compound & space group & system & theory & result & lab value \\
\hline
MoO2Se & P4/mmm & at 10 GPa & DFT-PBE & lattice constant a 3.720 Å; lattice parameter c 4.953 Å; ρ 5.013 g/cm³; mean nearest-neighbour distance 2.014 Å; minimum first-shell distance around Se 2.477 Å; largest Se–ligand distance in the first coordination shell 2.477 Å & - \\
Mg6 N2 P1 Sb1 & P4/mmm & - & DFT-PBEsol & lattice constant a 4.246 Å; lattice parameter c 8.498 Å; ρ 3.540 g/cm³; mean nearest-neighbour distance 2.282 Å; minimum first-shell distance around Sb 3.002 Å; largest Sb–ligand distance in the first coordination shell 3.071 Å & - \\
10H-zinc sulphide & P6$_{3}$mc & (0001) in-plane biaxial strain of -0.8% & DFT (r2SCAN) & lattice constant a 3.778 Å; lattice parameter c 31.27 Å; ρ 4.184 g/cm³; mean nearest-neighbour distance 2.323 Å; minimum first-shell distance around S 2.322 Å; largest S–ligand distance in the first coordination shell 2.334 Å & unstrained ZnS (phase not stated): density 4.05 g/cm³; unstrained ZnS (wurtzite 10H, P63mc): a = 3.824, c = 31.2 Å \\
C2 Si1 Ta1 & P3m1 & (0001) in-plane biaxial strain of -2.4% & DFT-PBEsol & lattice constant a 3.117 Å; lattice parameter c 16.70 Å; ρ 8.265 g/cm³; mean nearest-neighbour distance 1.941 Å; minimum first-shell distance around C 1.876 Å; largest C–ligand distance in the first coordination shell 2.146 Å & - \\
Mn1 O4 Si1 & Cmmm & (001) in-plane biaxial strain of -0.5% & DFT-PBE & lattice constant a 6.132 Å; b 6.154 Å; lattice parameter c 2.764 Å; ρ 4.681 g/cm³; mean nearest-neighbour distance 1.812 Å; minimum first-shell distance around Mn 1.871 Å & - \\
wurtzite gallium antimonide & - & -1.5% uniaxial strain parallel to [0001] & DFT-PBE & lattice constant a 4.394 Å; lattice parameter c 7.111 Å; ρ 5.347 g/cm³; mean nearest-neighbour distance 2.677 Å; minimum first-shell distance around Ga 2.677 Å; largest Ga–ligand distance in the first coordination shell 2.685 Å & unstrained GaSb (F-43m): density 5.6 g/cm³ (solid at its melting point) \\
Cd3 O10 Se3 & P2$_{1}$ & (010) in-plane biaxial strain of -4.5% & DFT-PBEsol & lattice constant a 8.014 Å; b 5.569 Å; lattice parameter c 10.26 Å; ρ 5.622 g/cm³; mean nearest-neighbour distance 1.795 Å; minimum first-shell distance around O 1.654 Å & Cd3 O10 Se3 (P21): a = 8.303, b = 5.338, c = 10.848 Å (diffraction, on the paper's own axes) \\
VS$_{2}$ (vanadium disulfide) & - & ultrathin sheet & DFT (LDA) & lattice constant a 3.089 Å; mean nearest-neighbour distance 2.309 Å; distance between the outermost atomic planes 2.934 Å; minimum first-shell distance around S 2.309 Å; largest S–ligand distance in the first coordination shell 2.309 Å & - \\
Y2Co2In & P4/mbm & - & DFT-PBE & lattice constant a 7.112 Å; lattice parameter c 3.963 Å & - \\
Co3 Fe1 & Pmm2 & - & DFT-PBE & lattice constant a 2.513 Å; b 4.111 Å; lattice parameter c 4.306 Å; ρ 8.684 g/cm³; mean nearest-neighbour distance 2.485 Å; minimum first-shell distance around Fe 2.491 Å & - \\
As2 Mo1 Rb1 Ru1 & I$\bar{4}$m2 & +1.6% uniaxial strain parallel to [110] & DFT-PBE & lattice constant a 3.908 Å; lattice parameter c 15.44 Å; ρ 6.090 g/cm³; mean nearest-neighbour distance 2.739 Å; minimum first-shell distance around Rb 3.528 Å; largest Rb–ligand distance in the first coordination shell 4.327 Å & - \\
Ba1 Hf2 O6 Sr1 & Amm2 & (001) in-plane biaxial strain of +2% & DFT (LDA) & lattice constant a 8.343 Å; b 5.900 Å; lattice parameter c 5.704 Å; ρ 8.019 g/cm³; mean nearest-neighbour distance 2.218 Å; minimum first-shell distance around Sr 2.850 Å & - \\